Computed values

1. CSi2(010) surface (#12), 8.1 Å film: PBE electron work function 4.50 eV
2. RuOsAs4(110) surface (#10), 10.6 Å film: HSE06 electron work function 5.10 eV
3. WMoSi4 (I41/amd), (001) surface, 11.7 Å film: r2SCAN electron work function 4.59 eV
4. TiZr2N3(001) surface (#139), 6.8 Å film: r2SCAN+rVV10 electron work function 2.06 eV
5. MoTi(100) surface (#65), 6.3 Å film: r2SCAN electron work function 3.61 eV
6. ordered W0.5Mo0.5N(110) surface (#25), 7.0 Å film: LDA electron work function 3.82 eV
7. FeB-type LaSi(001) surface, 8.9 Å film: LDA electron work function 3.49 eV
8. covellite CuS(0001) surface, 22.0 Å film: r2SCAN electron work function 3.76 eV
9. Ta2NbC3 (C2/m), (100) surface, 20.0 Å film: PBEsol electron work function 3.73 eV
10. Ti, (11-20) slab, about 7 Å thick, with Al for the outermost Ti: optB86b-vdW electron work function 4.33 eV
11. MoNb3O8, two-dimensional (2D) nanosheet: optB88-vdW electron work function 7.73 eV
12. InSe(010) surface (#58), 5.6 Å film: PBE electron work function 4.74 eV; vs experiment: InSe (R3m): work function 4.5 eV ((001) face, XPS secondary-electron cutoff)
13. NiPdSi(10-10) surface (#189), 21.3 Å film: r2SCAN electron work function 4.74 eV
14. Au2Y3(100) surface (#127), 8.0 Å film: r2SCAN electron work function 3.48 eV
15. monoclinic WP2(100) surface, 14.8 Å film: PBE+rVV10L electron work function 4.66 eV
16. Co3V(100) surface (#139), 5.2 Å film: PBEsol (remark: doubtful) electron work function 4.68 eV
17. ZrN (P63/mmc), (10-10) surface, 5.5 Å film: r2SCAN electron work function 3.82 eV; vs experiment: ZrN (Fm-3m): work function 3.9 eV
18. ordered Sn0.5Ge0.25Si0.25(010) surface (#8), 8.2 Å film: r2SCAN+rVV10 electron work function 4.43 eV
19. Ta (Im-3m), (001) surface, 6.6 Å film: PBEsol electron work function 3.93 eV; vs experiment: work function 4.15 eV (single crystal, (001) face)
20. WC-type WN(11-20) surface, 8.6 Å film: r2SCAN electron work function 4.50 eV; vs experiment: WN (phase not stated): work function 5 eV
21. L11 PtAg (R-3m), (11-20) surface, 6.9 Å film: PBEsol electron work function 4.56 eV
22. Ru(110) surface (#225), 6.7 Å film: PBE electron work function 4.44 eV; vs experiment: Ru (P63/mmc): work function 4.8 eV (polycrystal, preferred literature value)
23. Cu2Sb-type AlMnGe(100) surface (#129), 7.7 Å film: PBEsol electron work function 4.66 eV
24. WGe2(100) surface (#139), 5.0 Å film: r2SCAN electron work function 4.82 eV